First-principles data

## tetragonal intermetallic Fe₈Zn (No. 139)
DFT (r2SCAN) results
magnetic moment: 2.34 μB/atom

## orthorhombic calcium tin oxide Ca₂SnO₄ (No. 55), Gd_Ca center, 1-in-8 replacement
PET-OMat-S+D3(BJ) (machine-learned potential) results
substitutional energy: -0.22 eV

## orthorhombic Ga₅NP₄(100) surface (No. 44), film thickness 3.7 Å
HSE06@PBE results
IP: 6.36 eV

## trigonal lithium cerium nitride Li₂CeN₂ (No. 164), S_N center, 1-in-12 replacement
hybrid DFT (HSE06) results
calculated largest E_g near the Fermi energy: 1.806 eV
calculated ε(lowest unoccupied) − ε(highest occupied): 0.000 eV
total spin moment m_s of the cell: 1 μ_B
largest local spin magnetic moment μ_spin: 0.323 μ_B

## tetragonal barium terbium niobium oxide Ba₂TbNbO₆(100) surface (No. 87), film thickness 5.9 Å
hybrid DFT (HSE06) results
calculated VBM–CBM gap: 3.69 eV

## monoclinic rubidium lanthanum bismuth sulfide Rb₂LaBiS₄ (No. 10), V_S (q = 0) center (next to 1 Bi and 2 La), vs. pure elements, 32 atoms/cell
r2SCAN+D4 results
energy of formation: 3.73 eV

## WMo3Se8 (P-6m2), Sb substituting for W, 1 in 4
optB86b-vdW results
remark: doubtful: the moment doesn't fit the electron count, so bands are partly filled on this k-mesh
total spin moment m_s of the cell: 0.778 μ_B
largest local spin magnetic moment μ_spin: 0.147 μ_B

## hexagonal hafnium palladium phosphide Hf₂PdP₂(101̄0) surface (No. 194), film thickness 13.5 Å
DFT (r2SCAN) results
WF: 3.80 eV

## monoclinic intermetallic Ir₃Ni₇(100) surface (No. 12), film thickness 12.6 Å
DFT (PBEsol) results
WF: 4.83 eV

## tetragonal ZnCd₂SeTe₂(100) surface (No. 119), film thickness 4.4 Å
DFT (r2SCAN) results
calculated VBM–CBM gap: 2.19 eV

## intermetallic SrNi₂Ga₂, (101) slab, film thickness ~12 Å, plane indexed on the ordered lattice, Si replacing the outermost Ga atoms
DFT (r2SCAN) results
DOS within ~0.2 eV of E_F: 0.505 states/eV per atom

## rhombohedral intermetallic Ta₂W₅ (No. 166), Mo_W center (next to 4 Ta and 4 W), 1-in-20 replacement
DFT (PBEsol) results
substitutional energy: -0.10 eV

## ilmenite SnZnO₃, Te_Sn center, 1-in-8 replacement
hybrid DFT (HSE06) results
calculated largest E_g near the Fermi energy: 1.993 eV
calculated ε(lowest unoccupied) − ε(highest occupied): 1.993 eV
measured: undoped SnZnO3 (R-3): optical gap = 3.7 eV (at an unstated temperature, by optical absorption)

## trigonal calcium indium gallium fluoride CaInGaF₆ (No. 149), Mg_In center, Mg doping level: 25%
DFT (PBEsol) results
remark: doubtful: the result may have an error that comes from the set-up or the analysis
largest local spin magnetic moment μ_spin: 0.111 μ_B

## monoclinic ordered GaAs₀.₅Sb₀.₅(100) surface (No. 4), film thickness 7.6 Å
DFT (PBEsol) results
IP: 4.30 eV

## monoclinic CaPS₃ (No. 14), I_S center (site 3 of 3), 1-in-24 replacement
DFT (PBEsol) results
total spin moment m_s of the cell: 1 μ_B
largest local spin magnetic moment μ_spin: 0.216 μ_B

## orthorhombic vanadium niobium oxide VNbO₄ (No. 51), W_Nb center, 1-in-4 replacement
PBE0 results
calculated largest E_g near the Fermi energy: 2.302 eV
calculated ε(lowest unoccupied) − ε(highest occupied): 2.302 eV
total spin moment m_s of the cell: 7 μ_B
largest local spin magnetic moment μ_spin: 1.523 μ_B

## tetragonal intermetallic YRh₂Sn(100) surface (No. 139), film thickness 8.9 Å
hybrid DFT (HSE06) results
calculated VBM–CBM gap: 0.00 eV

## cubic scandium ruthenium boride Sc₂Ru₆B (No. 225)
DFT (r2SCAN) results
atomic volume: 14.2 Å3/atom

## Zr2PtPdGa2 (P-6m2), neutral Pt-on-Zr antisite, 36-atom cell, from the pure elements
hybrid DFT (HSE06) results
remark: doubtful: it includes the strain energy of another functional's geometry
energy of formation: 0.68 eV

## Cl4F2K2Ru (C2/m), Rb at the K position, 1 out of 8
HLE16 results
total spin moment m_s of the cell: 7.998 μ_B
largest local spin magnetic moment μ_spin: 1.733 μ_B

## orthorhombic Sr₂OTe (No. 63)
r2SCAN+D3(BJ)-ATM results
formation energy: -2.46 eV/atom

## monoclinic WSTe (No. 6), 2D sheet, 1 layer thick
optB88-vdW results
electron affinity: 3.91 eV

## TiPSe, (001) film, about 12 Å thick (on the ordered crystal's own axes), with S for the outermost Se
hybrid DFT (HSE06) results
calculated VBM–CBM gap: 0.00 eV